crystal  symmetry  case  functional  volume [Å³/atom]  experimental value
Föppl-structure lithium peroxide  -  pressure: 4.5 GPa  DFT-PBE  8  LiO (P63/mmc) at ambient pressure: volume 8.47 Å³/atom (diffraction)
LaZn  Pm-3m  -  PET-OMAD-S (machine-learned potential)  25  volume 26.37 Å³/atom (diffraction)
cubic ClCsO4  -  -  DFT-PBE  22  volume 21.01 Å³/atom (diffraction)
Bi2ClO4Y  P4/mmm, tetragonal  -  revTPSS  17  volume 16.46 Å³/atom (diffraction)
AlBN2  P3m1  -  DFT-PBE  8  -
InN3ScY  P3m1, trigonal  -  PET-MAD-S 1.6 (machine-learned potential)  13  -
Cu2Si2Sr  I4/mmm, tetragonal  -  DFT (LDA)  16  volume 17.64 Å³/atom (diffraction)
Al5TaTiW  P4/mmm, tetragonal  -  PET-OMAD-S (machine-learned potential)  16  -
Ag2AlInTe4  I-4, tetragonal  -  DFT-PBEsol  31  -
RbO3Br  R3m  -0.5% biaxial strain in the (0001) plane  PET-OMAD-S (machine-learned potential)  18  -
CaMg2Sb2  P-3m1  at 2 GPa  DFT-PBEsol  27  CaMg2Sb2 (P-3m1) at ambient pressure: volume 28.51 Å³/atom (diffraction)
BN  F-43m  +1.2% uniaxial strain along [001]  PET-OMat-S (machine-learned potential)  6  unstrained BN (F-43m): volume 5.91 Å³/atom (diffraction)
ruthenium oxide  P4_2/mnm, tetragonal  +3% (001) biaxial strain  DFT-PBE  11  unstrained RuO2 (P42/mnm): volume 10.45 Å³/atom (diffraction)
Ca3N4SrZn2  Amm2, orthorhombic  -  DFT (LDA)  16  -
C2SiTi  P3m1, trigonal  under uniaxial strain of +2% in the [1-100] direction  DFT-PBE  12  -
rutile-type iridium dioxide  -  -  SevenNet-l3i5 (machine-learned potential)  11  volume 10.68 Å³/atom (diffraction)
Ca2N2Zn  I4/mmm, tetragonal  +1.6% (001) biaxial strain  DFT-PBEsol  16  unstrained Ca2N2Zn (I4/mmm): volume 16.26 Å³/atom (diffraction)
delafossite CuO2Rh  R-3m, rhombohedral  -  DFT-PBE  12  volume 11.71 Å³/atom (diffraction)
Ni2Ta  I4/mmm, tetragonal  -  PET-OMAD-S (machine-learned potential)  13  volume 13.11 Å³/atom (diffraction)
LiLa3  Pm-3m  -  DFT-PBEsol  31  -
SrIr2  Fd-3m  +3% biaxial strain in the (001) plane  DFT-PBEsol  19  -
wurtzite silver(I) iodide  -  pressure: 1 GPa  GFN1-xTB (tight binding)  35  AgI (P63mc) at ambient pressure: volume 34.03 Å³/atom (diffraction)
antifluorite Na2Se  Fm-3m  -  DFT-PBE  27  volume 26.31 Å³/atom (diffraction)
disilicon dinitride oxide  Cmc2_1, orthorhombic  pressure: 12 GPa  PET-OMAD-S (machine-learned potential)  11  Si2N2O (Cmc21) at ambient pressure: volume 11.70 Å³/atom (diffraction)